DFT results

| formula | space group | experimental value | theory | enthalpy of formation [eV/atom] |
|---|---|---|---|---|
| USn3 | Pm-3m, no. 221 | formation enthalpy = -96.6 kJ/mol (298 K) | DFT (r2SCAN) | -0.25 |
| beta-strontium disilicide | - | formation enthalpy = -120.9 kJ/mol (298 K, Knudsen effusion mass spectrometry and weight loss) | DFT (r2SCAN) | -0.41 |
| SrGa2Te4 | Cccm, no. 66 | - | DFT (r2SCAN) | -0.89 |
| holmium oxysulfate | C2/c, no. 15 | - | r2SCAN+rVV10 | -3.06 |
| Nb6AlSn | Pm-3, no. 200 | - | DFT (r2SCAN) | -0.22 |
| BaTi4O9 | P4/n | - | hybrid DFT (HSE06) | -3.13 |
| In6TeO12 | R-3, no. 148 | - | DFT (r2SCAN) | -1.72 |
| Sc4GeTe3 | Cmmm | - | r2SCAN+rVV10 | -1.29 |
| Y5SnTe4 | I4/m, no. 87 | - | r2SCAN+rVV10 | -1.48 |
| LiSnCl3 | R3c | - | DFT (r2SCAN) | -1.51 |
| Mo6Co7 mu phase | - | - | DFT (r2SCAN) | 0.08 |
| YZrO3 | C2, no. 5 | - | DFT (r2SCAN) | -3.57 |
| Y2ReC2 | Pnma, no. 62 | - | DFT (r2SCAN) | -0.55 |
| YCu3Se3 | R-3, no. 148 | - | hybrid DFT (HSE06) | -0.96 |
| Pd2Zn | Pnma, no. 62 | - | DFT (r2SCAN) | -0.48 |
| Y3Ge5 | Fdd2, no. 43 | - | DFT (r2SCAN) | -0.77 |
| Zn3Al2Te6 | C2, no. 5 | - | DFT (r2SCAN) | -0.56 |
| Sc2TeS2 | P-3m1 | - | HSE06+D3 | -1.86 |
| AuAs2 | C2/c, no. 15 | - | DFT (r2SCAN) | -0.04 |
| Fe5GaGe2 | Cmcm, no. 63 | - | DFT (r2SCAN) | 0.02 |
| Sc5SeS4 | R-3m, no. 166 | - | DFT (r2SCAN) | -2.05 |
| indium dichloride | Pnna, no. 52 | InCl2 (phase not stated): formation enthalpy = -362.75 kJ/mol (298 K) | r2SCANh | -1.24 |
| strontium pyrotantalate | Cmcm, no. 63 | - | hybrid DFT (HSE06) | -3.15 |
| Li5Ni5Sn2O12 | C2, no. 5 | - | r2SCAN+U | -1.72 |
| Na2HgSiSe4 | I-4, no. 82 | - | r2SCANh | -0.83 |
| 2H-MoTe2 | P63/mmc | MoTe2 (P21/m): formation enthalpy = -84 kJ/mol (powder, 298.15 K, quoted from O'Hare and Hope) | r2SCAN+rVV10 | -0.31 |
| Zn3TeSe2 | Imm2 | - | hybrid DFT (HSE06) | -0.77 |
| Zn2Sn3O8 | P4_332, no. 212 | - | DFT (r2SCAN) | -1.75 |
| InTeS2 | R-3m, no. 166 | - | r2SCAN+rVV10 | -0.40 |
| Ni4Si | I4/m, no. 87 | - | DFT (r2SCAN) | -0.29 |
| Pd3Tl2Sb | Cmcm | - | DFT (r2SCAN) | -0.29 |
| YMg2Pd5 | I4/mmm, no. 139 | - | DFT (r2SCAN) | -0.78 |